## Ni₂Si in Pnma, #62, -0.5% uniaxial strain along [001]
DFT (PBEsol) results
volume: 10.6 Å³ per atom
experiment: unstrained Ni2Si (Pnma): volume = 10.92 Å³/atom (diffraction)

## BiTeCl in P63mc
DFT (LDA) results
volume: 30.7 Å³ per atom

## ordered Ta₀.₅Nb₀.₅N in Imm2, #44
PET-OMAD-S (machine-learned potential) results
volume: 10.7 Å³ per atom

## PbAl₂HfO₆ in I-42m, #121, at 5 GPa
DFT (PBEsol) results
volume: 10.1 Å³ per atom

## ordered Sc₀.₅In₀.₅N in R-3m, #166, +2% biaxial strain in the (0001) plane
PET-OMAD-S (machine-learned potential) results
volume: 12.2 Å³ per atom

## CoRhAl₄ in R-3m, #166
PET-OMat-S (machine-learned potential) results
volume: 16.0 Å³ per atom

## Sc3InN4 in P4/mmm
DFT (r2SCAN) results
volume: 11.7 Å³ per atom

## Zr₂TaMoC₄ in C2/m, #12, -1.5% biaxial strain in the (100) plane
DFT (PBE) results
volume: 11.6 Å³ per atom

## InS in Fm-3m
DFT (LDA) results
volume: 21.2 Å³ per atom
experiment: InS (Pnnm): volume = 23.29 Å³/atom (diffraction)

## rutile GeO₂ in P4₂/mnm, #136
PW91 results
volume: 9.8 Å³ per atom
experiment: volume = 9.26 Å³/atom (diffraction)

## Pt
revTPSS results
volume: 15.0 Å³ per atom
experiment: volume = 15.09 Å³/atom (diffraction)

## Cd2SSe in P3m1, +1.5% biaxial strain in the (0001) plane
DFT (PBEsol) results
volume: 26.9 Å³ per atom

## D022 TaNi₃
PET-OMAD-S (machine-learned potential) results
volume: 11.9 Å³ per atom
experiment: volume = 12.26 Å³/atom (diffraction)

## MnNiP in P-62m, #189, -3.6% biaxial strain in the (0001) plane
DFT (LDA) results
volume: 10.2 Å³ per atom

## PbMnSiO₄ in Pnma, #62
PBE+U results
volume: 14.7 Å³ per atom

## ZrSiO₄ in P6₃mc, #186
DFT (PBE) results
volume: 23.9 Å³ per atom
experiment: ZrSiO4 (I41/amd): volume = 10.97 Å³/atom (diffraction)